Within HISS, CuZnS2O8 (C2/m) is found to have a max. atomic spin moment ms of 0.848 μ_B.
scheelite-type YVO4 (I41/a) (-1.2% biaxial strain in the (100) plane) was studied in PET-OMat-S (machine-learned potential), where its strain energy equals 2.261 meV/atom and its average of the two in-plane principal stresses (tension taken as positive) equals -2.473 GPa.
Within MACE-MPA-0 (machine-learned potential), Al3NO7 (R3m, rhombohedral) is found to have a VRH shear modulus G of 58.93 GPa, a Hill-averaged Young's modulus of 150.9 GPa, a C11 of 206.3 GPa, a C12 of 93.81 GPa, a C13 of 58.82 GPa and a C33 of 199.4 GPa.
Nb2Co2GeSi (Pmc21, orthorhombic) (at 16 gigapascals) was studied in DFT-r2SCAN, where its first-shell Nb bond distance (max.) equals 2.876 Å and its (V − V0)/V0 equals -5.997 %.
Within optB88-vdW, IrGe (Pnma, orthorhombic) is found to have a V/N of 16 A^3/atom. In the lab, it shows a volume of 15.37 Å³/atom (diffraction).
Within PET-MAD-S 1.6 (machine-learned potential), monoclinic Ba2BiTaO6 (+2% [100] uniaxial strain) is found to have a V/N of 16 A^3/atom.
TiCo3B2 (P6/mmm, hexagonal) was studied in DFT-PBEsol, where its magnetic moment equals 0.0 Bohr magnetons per atom.
MgCd2Sc6Al3 (C2/m, monoclinic) (lattice fixed to that of MgCd2Sc6In3) was studied in DFT-r2SCAN, where its ⟨dNN⟩ equals 3.035 Å and its average distance from the Al site to its first coordination shell equals 3.225 Å.
Within DFT-r2SCAN, Mg2Zn5S4Se3 (R3m) is found to have an E_f of -1.1 eV per atom.
WMoSSe3 (P21/m, monoclinic) (at 1 gigapascals) was studied in r2SCAN+D3(BJ), where its a equals 5.640 Å, its unit-cell edge length b equals 3.259 Å, its c lattice constant equals 12.73 Å, its mass density equals 7.789 g/cm3, its ⟨dNN⟩ equals 2.459 Å and its shortest Mo nearest-neighbour distance equals 2.408 Å.
SrAl2P2 (P63/mmc, hexagonal) was studied in DFT-PBEsol, where its optical extinction coefficient at a wavelength of 193 nm equals 2.239.
Within DFT (LDA), HfInS2 (R-3m, rhombohedral) is found to have a density of states within about 0.2 eV of the Fermi energy of 0.424 states/eV per atom and a mean Fermi velocity ⟨vF⟩ of 5.966 10⁵ m/s.
niobium diphosphide (NbP2) (C2/m, monoclinic) (+1% (001) biaxial strain) was studied in DFT-r2SCAN, where its a equals 8.960 Å, its unit-cell edge length b equals 3.327 Å, its c lattice constant equals 7.537 Å, its mass density equals 5.259 g/cm3, its ⟨dNN⟩ equals 2.471 Å and its shortest P nearest-neighbour distance equals 2.205 Å. As measured, unstrained NbP2 (C2/m) has a density of 5.392 g/cm³ (X-ray).
CoPtGeSi (Pmc21, orthorhombic) (applied [001]–[100] shear of +1.8%) was studied in DFT-PBEsol, where its calculated bandgap energy equals 0.0 eV.
BeMg4Te5 (I-4, tetragonal) was studied in DFT-HSE06, where its calculated bandgap energy equals 3.3 eV.
cubic perovskite barium titanium oxide (at 12 gigapascals) was studied in optB88-vdW, where its conduction-band effective mass equals 0.55 mₑ. As measured, BaTiO3 (phase not stated) at ambient pressure has an electron mass of 10 m_e (smallest effective mass, slightly oxygen-deficient).
Within DFT-PBEsol, K2BaPtO4 (I-4m2) (+2% biaxial strain in the (001) plane) is found to have a density of states within about 0.2 eV of the Fermi energy of 1.397 states/eV per atom, a strain energy of 7.256 meV/atom and an average of the two in-plane principal stresses (tension taken as positive) of 3.335 GPa.
Within r2SCAN+rVV10, In2Sn3S3Te3 (R3m, rhombohedral) is found to have an E_f of -0.4 eV per atom.
Within MS-B86bl, DyPtPb (F-43m, cubic) (remark: not the ground state) is found to have a magnetic moment of 1.7 Bohr magnetons per atom.
Within HSE03, SrCa3Ru2Ga2 (Cm, monoclinic) is found to have a density of states within about 0.4 eV of the Fermi energy of 0.585 states/eV per atom.
Sc2CI2 (P-3m1, trigonal) (-0.5% (0001) biaxial strain) was studied in r2SCAN+D3(BJ), where its V/N equals 23 A^3/atom.
CoAl5 (P-3m1, trigonal) was studied in DFT-r2SCAN, where its V/N equals 15 A^3/atom.
Within PBEsol+D3(BJ)+SOC, tungsten digermanide (WGe2) (I4/mmm, tetragonal) (+1.2% (110) biaxial strain) is found to have a density of states within about 0.2 eV of the Fermi energy of 0.307 states/eV per atom and a mean Fermi velocity ⟨vF⟩ of 4.422 10⁵ m/s.
CrCo (Pnma, orthorhombic) (at 10 gigapascals) was studied in SOGGA11, where its V/N equals 11 A^3/atom.
In3Ga2BAs6 (P3m1) was studied in DFT-r2SCAN, where its a equals 4.076 Å, its c lattice constant equals 20.15 Å, its mass density equals 5.408 g/cm3 and its ⟨dNN⟩ equals 2.424 Å.
Within MACE-MPA-0 (machine-learned potential), Mn5Ge (P-62m, hexagonal) is found to have a minimum optical phonon frequency ω_min at the Γ point (imaginary modes negative) of 89.26 1/cm.
Within DD-RSH-CAM, NaSrRhF6 (P312, trigonal) (+1.6% (0001) biaxial strain) (remark: doubtful: the step to a band edge, which was taken from another method's bands, may not hold here) is found to have a calculated bandgap energy of 9.4 eV.
Within DFT (LDA), VRhPd6 (P4/mmm, tetragonal) is found to have a density of states within about 0.4 eV of the Fermi energy of 1.378 states/eV per atom and a max. atomic spin moment ms of 0.375 μ_B.
BaIn2 (Imma, orthorhombic) was studied in HISS, where its density of states within about 0.4 eV of the Fermi energy equals 0.190 states/eV per atom.
CaBePH (P3m1, trigonal) was studied in HSE06+BSE, where its n(589 nm) with excitonic effects equals 3.306.
Within WC, Mo4InAlC2 (P-6m2, hexagonal) is found to have a density of states within about 0.2 eV of the Fermi energy of 0.574 states/eV per atom.
Within DFT-PBEsol, Co5In2Ni (R3m, rhombohedral) (-1% (10-10) biaxial strain) is found to have an a of 2.756 Å, a c lattice constant of 47.99 Å, a mass density of 9.307 g/cm3, a ⟨dNN⟩ of 2.467 Å, a shortest Co nearest-neighbour distance of 2.380 Å and a first-shell Co bond distance (max.) of 2.756 Å.